{"formula": "LaBiAl2O6", "sg": "I-42m, No. 121", "case": "-1.5% uniaxial deformation along [001], cell otherwise fixed", "xc": "SevenNet-0 (machine-learned potential)", "energy relative to the unstrained cell [meV/atom]": 2.348, "uniaxial stress, positive in tension [GPa]": -4.611}
{"formula": "CaCoSi2O6", "sg": "C2/c", "case": "no spin", "xc": "DFT (PBE)", "volume [Å³/atom]": 11.1, "measured": "CaCoSi2O6 (C2/c): volume = 11.09 Å³/atom (diffraction)"}
{"formula": "Mg2C2O3S3", "sg": "C2, No. 5", "xc": "RPBE", "mean electron effective mass [m_e]": 2.51}
{"formula": "Ni2AgSn", "sg": "Fm-3m, No. 225", "xc": "WC", "density of states within about 0.2 eV of the Fermi level [states/eV per atom]": 0.552, "mean Fermi velocity [10⁵ m/s]": 6.303}
{"formula": "Fe2Pt3Ni3", "sg": "Pmm2, No. 25", "xc": "DFT (PBE)", "volume [Å³/atom]": 13.2}
{"formula": "Ga3As2Bi", "sg": "I-4m2", "xc": "PET-OMAD-S (machine-learned potential)", "shear modulus (Hill average) [GPa]": 28.70, "Young's modulus (Hill average) [GPa]": 73.27, "elastic constant C11 [GPa]": 97.20, "elastic constant C12 [GPa]": 25.48, "elastic constant C13 [GPa]": 41.30, "elastic constant C33 [GPa]": 81.14}
{"formula": "HfZrO4", "sg": "Pc, No. 7", "case": "(010)-plane biaxial strain: +1%", "xc": "SevenNet-l3i5 (machine-learned potential)", "volume [Å³/atom]": 12.1}
{"formula": "SrTiPt2Ga2", "sg": "Imm2, No. 44", "xc": "PET-OMAD-S (machine-learned potential)", "volume [Å³/atom]": 19.0}
{"formula": "Al2AsP", "sg": "R3m, No. 160", "case": "(11-20)-plane biaxial strain: +0.5%", "xc": "DFT (PBEsol)", "static dielectric constant": 11.1}
{"formula": "ScInO3", "sg": "R-3, No. 148", "case": "(0001)-plane biaxial strain: -0.5%", "xc": "MACE-MPA-0 (machine-learned potential)", "volume [Å³/atom]": 13.4}
{"formula": "3C-SiC", "case": "[001] axis strained uniaxially by -1.2%", "xc": "PBE0", "theoretical smallest direct gap [eV]": 6.536, "measured": "unstrained SiC (3C, F-43m): smallest direct gap = 6.0 eV (298 K)"}
{"formula": "Cr3RuAs4", "sg": "P2/m, No. 10", "xc": "r2SCAN meta-GGA", "net magnetic moment [μB/atom]": 1.05}
{"formula": "dolomite-type BaB2SnO6", "xc": "DFT (PBE)", "theoretical band gap [eV]": 3.57}
{"formula": "ZnPt3", "sg": "P4/mmm, No. 123", "case": "lattice parameters set to FePt3 values", "xc": "SCAN", "density of states within about 0.4 eV of the Fermi level [states/eV per atom]": 0.654}
{"formula": "CaRuN2", "sg": "R3m", "case": "on the lattice of PbRuN2", "xc": "DFT (PBE)", "theoretical band gap [eV]": 0.00}
{"formula": "SnS2", "sg": "Fd-3m, No. 227", "xc": "HSE06@PBE", "theoretical smallest direct gap [eV]": 2.030, "measured": "SnS2 (CdI2 type, P-3m1): smallest direct gap = 2.88 eV (single crystal, forbidden direct transitions, optical absorption)"}
{"formula": "TiTe2", "case": "sheet", "xc": "DFT-LDA", "lowest optical phonon at the zone centre (negative if imaginary) [cm⁻¹]": 96.81}
{"formula": "V2WTiO8", "sg": "Pm, No. 6", "case": "lattice parameters set to Hf2WTiO8 values", "xc": "DFT (PBEsol)", "net magnetic moment [μB/atom]": 0.29}
{"formula": "double perovskite Ca2TiSiO6", "case": "(001) biaxial strain, ε∥ = +4.5%, ε⊥ = 0", "xc": "DFT (PBEsol)", "theoretical smallest direct gap [eV]": 2.167}
{"formula": "Sr2RhO4", "sg": "I4/mmm", "xc": "DFT (PBE)", "density [g/cm³]": 5.782, "mean distance to the nearest neighbour [Å]": 2.132, "lattice constant a [Å]": 3.927, "lattice constant c [Å]": 12.75, "mean distance from the Rh site to its 6 nearest neighbours [Å]": 1.998, "measured": "a = 3.85, c = 12.9 Å (K2NiF4 type, sample not phase-pure, X-ray diffraction)"}
{"formula": "CaVMn2O7", "sg": "Pmmn, No. 59", "xc": "r2SCAN meta-GGA", "largest spin moment on one atom [μB]": 2.670}
{"formula": "MnNiP", "sg": "P-62m, No. 189", "case": "(11-20)-plane biaxial strain: -1.6%", "xc": "DFT (PBEsol)", "strain normal to the (11-20) plane [%]": 1.598}
{"formula": "WCrB8", "sg": "C2/m, No. 12", "case": "(100)-plane biaxial strain: -1.5%", "xc": "PET-OMat-S (machine-learned potential)", "energy relative to the unstrained cell [meV/atom]": 7.352, "mean in-plane stress, positive in tension [GPa]": -9.907}
{"formula": "MgCd2Se3", "sg": "Imm2, No. 44", "xc": "SCAN", "theoretical band gap [eV]": 1.63}
{"formula": "Ni3Cu3Sn2", "sg": "Pm, No. 6", "case": "[100] axis strained uniaxially by -1%", "xc": "DFT (PBE)", "volume [Å³/atom]": 13.7}
{"formula": "Sn2SSe3", "sg": "P3m1, No. 156", "case": "(0001)-plane biaxial strain: -1.5%", "xc": "PBE+D3(BJ)", "remark": "doubtful", "hole mass (harmonic mean over directions) [m_e]": 0.508}
{"formula": "Lu2GaScO6", "sg": "P-6m2, No. 187", "case": "[1-100] axis strained uniaxially by +4.5%", "xc": "DFT (PBE)", "theoretical band gap [eV]": 2.99}
{"formula": "PtAl4", "sg": "C2/m, No. 12", "case": "external pressure of 10 GPa", "xc": "DFT (PBEsol)", "density of states within about 0.2 eV of the Fermi level [states/eV per atom]": 0.300}
{"formula": "Al2PSb", "sg": "P-4m2, No. 115", "xc": "HSE06@PBE", "theoretical band gap [eV]": 1.23}
{"formula": "HfGe2SiO8", "sg": "Pmmm, No. 47", "xc": "PBE0@PBE", "theoretical smallest direct gap [eV]": 4.003}
{"formula": "ZrTiSi2", "sg": "Pmc21", "xc": "rev-vdW-DF2", "remark": "doubtful", "density of states at the Fermi level [states/eV per atom]": 0.281}
{"formula": "Hg2SSe", "sg": "Pmn21", "xc": "Stillinger-Weber (force field)", "energy relative to the Pmc21 order [meV/atom]": 1.898}